DFT results

[PET-OMat-S (machine-learned potential)] GeSc2SeTe3 in No. 44: volume per atom = 28.5 Å³ per atom
[SevenNet-l3i5 (machine-learned potential)] 2H-silicon carbide: ΔEf = -0.27 eV/atom; vs expt.: SiC (phase not stated): formation enthalpy -65.3 kJ/mol, or -0.338 eV/atom (298 K, marked uncertain)
[DFT (PBE)] AlHf2NbO8 in Cmm2: calculated E_gap = 2.47 eV
[PBE+D3(BJ)] AlInCdO4, 2D sheet (remark: doubtful: the gap is so narrow that the bands may be inverted): hole effective mass mh* harmonically averaged over directions = 0.590 m_e
[EAM (force field)] η2-CuAl, (001) biaxial strain, ε = +2.4%: E_strained − E_unstrained = 12.50 meV atom⁻¹, average in-plane normal stress (+ tensile, − compressive) = 4.930 GPa
[DFT (PBEsol)] Sn2Ni2La in No. 139: density of states N(E) averaged over approximately EF ± 0.2 eV = 0.798 states/eV per atom
[DFT (PBEsol)] Os in P63/mmc, +2% uniaxial strain along [11-20], other dimensions held: density of states N(E) averaged over approximately EF ± 0.2 eV = 0.588 states/eV per atom, average Fermi velocity = 7.780 10⁵ m/s, E_strained − E_unstrained = 12.74 meV atom⁻¹, uniaxial stress σ (positive in tension) = 14.34 GPa
[DFT (PBEsol)] siderite (FeCO3) in R-3c: density of states N(E) averaged over approximately EF ± 0.2 eV = 0.923 states/eV per atom, spin polarization P close to the Fermi level = -100 %, largest atomic spin magnetic moment = 3.579 Bohr magnetons; vs expt.: ordered moment 5 μB (calcite type, for Fe, neutron diffraction)
[vdW-DF2] Cd3Pd in No. 221: density of states N(E) averaged over approximately EF ± 0.2 eV = 0.331 states/eV per atom, average Fermi velocity = 11.85 10⁵ m/s
[r²SCAN+rVV10] Ge4SSe2Te in Pm, -0.75% uniaxial strain along [100]: lattice parameter a = 4.535 Å, b = 3.858 Å, lattice parameter c = 11.07 Å, mass density = 5.213 g/cm³, average nearest-neighbor distance = 2.525 Å, d_min(Se–first shell) = 2.550 Å
[DFT (PBE)] cubic tungsten trioxide: volume per atom = 14.1 Å³ per atom; vs expt.: WO3 (P21/c): volume 13.22 Å³/atom (diffraction)
[DFT (PBEsol)] Ga4AlAs5 in R3m (remark: doubtful: it includes the strain energy of another functional's geometry): ΔEf = -0.33 eV/atom